ordered In₀.₅Al₀.₅P (space group P-4m2, tetragonal), under biaxial strain of +3% in the (001) plane, other dimensions fixed / HSE06 / calculated smallest direct gap 2.201 eV; vs measured: In0.5Al0.5P (alloy, F-43m): smallest direct gap 2.69 eV (film, 5 K)